First-principles data

| Crystal | Symmetry | Case | Functional | Result | experiment |
|---|---|---|---|---|---|
| hexagonal intermetallic BaAg₂ | P6/mmm, hexagonal | - | phonons alone in r2SCAN, at 300 K | r2SCAN electron mean free path at 300 K 16.7 nm | - |
| BiBr3 | R-3c | - | r2SCAN+rVV10 | ρ 5.59 g/cm³; decomposition energy (negative if stable) 29 meV atom⁻¹; energy of cohesion 2.53 eV/atom | BiBr3 (P21/c): density 5.6 g/cm³ (printed as specific gravity), cohesive energy 1.96 eV per atom (heats of formation) |
| hexagonal sodium strontium phosphide NaSrP | P-62m, hexagonal | - | r²SCAN | averaged effective mass of the heavier carrier type (electron or hole) 0.54 m₀ | - |
| trigonal Ga₂PSe | P-3m1, trigonal | - | r²SCAN | electron band mass 0.13 m₀ | - |
| orthorhombic intermetallic Li₂AuBi | Cmcm, orthorhombic | - | r²SCAN | mean atomic volume 21.2 A^3/atom | Li2AuBi (F-43m): volume 18.38 Å³/atom (diffraction) |
| rhombohedral rubidium bromide RbBr₃ | R-3m, rhombohedral | - | r²SCAN | total (electronic + ionic) dielectric constant 9.5 | - |
| triclinic P₂TeO₇ | P-1, triclinic | - | rev-vdW-DF2 | theoretical band gap 3.82 eV | - |
| tetragonal cesium lithium molybdenum oxide CsLiMoO₄ | I-4, tetragonal | - | HSE06 | theoretical E_g^dir 6.14 eV | CsLiMoO4 (F-43m): optical gap 4.2 eV (single crystal, optical absorption edge) |
| orthorhombic barium gallium selenide BaGa₂Se₄ | Cccm, orthorhombic | - | r²SCAN | formation energy from the elements -1.28 eV/atom | - |
| RhAsS | Pmn21 | - | r2SCAN+rVV10 | mean atomic volume 16.7 A^3/atom | - |
| cubic ordered AuGa₀.₅Al₁.₅ | Pn-3m, cubic | - | PBEsol | mean atomic volume 18.1 A^3/atom | - |
| cubic thallium bismuth sulfide TlBiS₂ | Fd-3m, cubic | - | HSE06 | theoretical band gap 0.47 eV | TlBiS2 (R-3m): band gap 0.4 eV |
| orthorhombic VK₂O₂N | Cmce, orthorhombic | - | r2SCAN+rVV10 | ρ 2.89 g/cm³; decomposition energy (negative if stable) -26 meV atom⁻¹; energy of cohesion 4.84 eV/atom | - |
| rhombohedral cesium tin arsenide CsSn₂As₂ | R-3m, rhombohedral | - | PBE | formation energy from the elements -0.27 eV/atom | - |
| KSn2F5 | I4/mmm | - | HSE06 | theoretical band gap 4.36 eV | - |
| C15 LuRh2 | Fd-3m | - | PBEsol | electrical resistivity anisotropy ratio (max/min) 1.00; ρ_el-ph (T = 300 K, lowest-resistivity direction) 26.99 uOhm cm; resistivity of a square wire of width 8 nm at 300 K 45.7 uOhm cm; electron mean free time in the Drude model at 300 K 13.0 fs; PBEsol plasma energy 3.73 eV; Ziman resistivity ρ_e-ph at T = 77 K 4.72 uOhm cm | - |
| orthorhombic lead gallium niobium oxide Pb₂GaNbO₆ | Amm2, orthorhombic | - | HSE06 | theoretical E_g^dir 3.24 eV; theoretical SOC-corrected band gap 3.22 eV | - |
| orthorhombic intermetallic BaNiPbSn₃ | Cmcm, orthorhombic | - | r²SCAN | magnetic moment 0.00 μB/atom | - |
| orthorhombic CuAg₂PSe₄ | Pmn2₁, orthorhombic | - | r²SCAN | ρ 5.68 g/cm³; decomposition energy (negative if stable) 20 meV atom⁻¹; energy of cohesion 3.05 eV/atom | - |
| orthorhombic lanthanum ruthenium hydride LaRuH₄ | Ama2, orthorhombic | - | r2SCAN+rVV10 | magnetic moment 0.00 μB/atom | - |
| tetragonal intermetallic ScZr₅Sn₂ | I4/mmm, tetragonal | - | PBEsol, at 300 K with vibrations | PBEsol volume at 300 K including vibrational effects 21.63 A^3/atom | - |
| orthorhombic InBF₄ | Pnma, orthorhombic | - | r²SCAN | ρ 3.62 g/cm³; decomposition energy (negative if stable) -104 meV atom⁻¹; energy of cohesion 4.74 eV/atom | - |
| rhombohedral rubidium potassium gold antimonide RbK₂Au₃Sb₂ | R-3m, rhombohedral | start: r²SCAN | G₀W₀@r2SCAN | smallest direct energy gap from single-shot GW with r²SCAN orbitals and eigenvalues 1.58 eV; r2SCAN-based G0W0 direct–fundamental gap difference 0.00 eV | - |
| monoclinic ordered Rb₁.₂₅Na₁.₇₅LuF₆ | P2₁, monoclinic | - | r²SCAN | magnetic moment 0.00 μB/atom | - |